Simulation summary

DFT (PBEsol) run on tungsten aluminum nitride WAlN2 (P3m1), (11-20) face, 7.4 Å thin film finished: work function = 3.69 eV
DFT (r2SCAN) run on zinc-blende GaP (F-43m), (110) surface, 11.5 Å film finished: ionization potential = 5.56 eV [observed: ionisation energy = 6.01 eV ((110) face)]
DFT (PBE) run on (110) intermetallic PdSn4 surface (Ccce), 8.4 Å thin film finished: density of states within about 0.2 eV of the Fermi level = 0.447 states/eV per atom
PET-MAD-S 1.6 (machine-learned potential) run on α-gallium trifluoride finished: volume = 11.4 Å³ per atom [observed: volume = 11.77 Å³/atom (293 K, diffraction)]
DFT (PBE) run on intermetallic Zr2Ag (I4/mmm) finished: density of states within about 0.2 eV of the Fermi level = 0.624 states/eV per atom, mean Fermi velocity = 4.073 10⁵ m/s
MACE-MPA-0+D3(BJ) (machine-learned potential) run on (100) polar orthorhombic zirconium dioxide surface, 10.5 Å thin film (remark: doubtful: the cells may differ in a second way, such as a distortion that only some of them made, so their differences needn't come from the stated change) finished: surface energy = 1.40 J/m² [observed: ZrO2 (amorphous): mean surface energy = 0.7 J/m² (surface enthalpy, derived from calorimetric data)]
LAK run on boron phosphide (BP) (P63/mmc), neutral boron-site vacancy, 48-atom supercell finished: net spin moment of the cell = 3 μB, largest spin moment on one atom = 0.402 μB
DFT (PBE) run on ordered YInSc2Al1.5Ga0.5N6 (C2) finished: mean distance from Al to its 6 nearest neighbours = 2.177 Å, mean distance from Ga to its 6 nearest neighbours = 2.251 Å
hybrid DFT (HSE06) run on (11-20) ordered InP0.5As0.5 surface (R3m), 6.4 Å thin film finished: calculated smallest direct gap = 1.477 eV
DFT (PBE) run on ordered In0.8Ga0.2P0.8As0.2 (Cm), neutral indium-site vacancy (site 1 of 4), 30-atom supercell finished: mean outward shift of the defect site's first shell of neighbours = -0.283 Å, largest shift of a host atom = 0.444 Å
DFT (PBEsol) run on yttrium tantalate (YTaO4) (P21) finished: volume = 11.7 Å³ per atom [observed: YTaO4 (P2/c): volume = 12.22 Å³/atom (diffraction)]
PET-MAD-S 1.6 (machine-learned potential) run on BaSrGaVO6 (F-43m) finished: shear modulus (Hill average) = 107.9 GPa, Young's modulus (Hill average) = 268.1 GPa, highest zone-centre vibration of the computed cell = 756.6 cm⁻¹
DFT (PBEsol) run on AlGa2BP4 (P-42m) finished: energy of formation = -0.31 eV per atom
DFT-LDA run on intermetallic W5Mo (Cmmm), tantalum atom occupying a tungsten lattice site (site 2 of 3), 20% Ta doping finished: density of states within about 0.4 eV of the Fermi level = 0.473 states/eV per atom
MACE-MPA-0+D3(BJ) (machine-learned potential) run on TiGeO4 (P21/c) finished: volume = 10.0 Å³ per atom
DFT (PBE) run on Na2BiSbO6 (R3) finished: bulk modulus = 64 GPa
DFT (PBE) run on lanthanum nickel tin silicide LaNi2SnSi (I4mm), (100) face, 6.4 Å thin film finished: mean distance to the nearest neighbour = 2.441 Å, distance between the film's outermost nuclei = 5.054 Å, shortest distance between two atoms = 2.193 Å
DFT (PBEsol) run on (110) CsCl-type cobalt monosilicide surface, 5.8 Å thin film finished: surface energy = 1.20 J/m²
optB88-vdW run on lithium calcium chloride Li6CaCl8 (Fm-3m), lead atom occupying a lithium lattice site, 1-in-12 replacement finished: net spin moment of the cell = 1 μB, largest spin moment on one atom = 0.546 μB
optB88-vdW run on intermetallic PtNiCu2 (C2/m) finished: calculated band gap = 0.00 eV
PET-OMat-S (machine-learned potential) run on magnesium zinc cadmium telluride Mg3ZnCd2Te6 (P31m) finished: bulk modulus = 35 GPa
DFT (r2SCAN) run on BaSrScTaO6 (F-43m) finished: volume = 13.7 Å³ per atom
PET-MAD-S 1.6 (machine-learned potential) run on ordered Ga1.5Al0.5AsBi (P3m1), neutral aluminum antisite on the gallium site (site 2 of 3), 32-site supercell, all Δμ = 0 relative to the elemental phases finished: defect formation energy = -0.23 eV
rev-vdW-DF2 run on chromium tantalum selenide CrTaSe4 (P-6m2), molybdenum atom occupying a tantalum lattice site, 1-in-4 replacement (remark: doubtful) finished: lattice constant a = 3.317 Å, lattice constant c = 12.71 Å, mean distance from the doped site to its 6 nearest neighbours = 2.551 Å, change in volume per atom = -1.254 %